Computed values

ordered Hf₀.₂₅Ti₀.₇₅C in No. 12
functional: r²SCAN
V/N: 11 Å³ per atom

CuZr in No. 8
functional: GGA-PBE
V/N: 18 Å³ per atom

CaO₂Zn in No. 160, R3m-ordered, unlike-pair fraction 38%
functional: GGA-PBEsol
E_f: -2.2 eV per atom

hexagonal Ge₂Sb₂Te₅ in No. 164, -0.5% uniaxial strain parallel to [11̄00]
functional: rev-vdW-DF2
V/N: 30 Å³ per atom

IrMo in No. 187
functional: SevenNet-l3i5 (machine-learned potential)
V/N: 15 Å³ per atom
experiment: IrMo (Pmma): volume = 14.64 Å³/atom (diffraction)

AgBrPSc in No. 160
functional: GGA-PBE
remark: doubtful
effective mass of electrons: 1.32 m_0

S₅TaV in No. 12
functional: GGA-PBEsol
E_f: -0.4 eV per atom

alpha-PbO in P4/nmm, -1% biaxial strain in the (001) plane
functional: rev-vdW-DF2
V/N: 20 Å³ per atom
experiment: unstrained PbO (P4/nmm): volume = 19.63 Å³/atom (78 K, diffraction)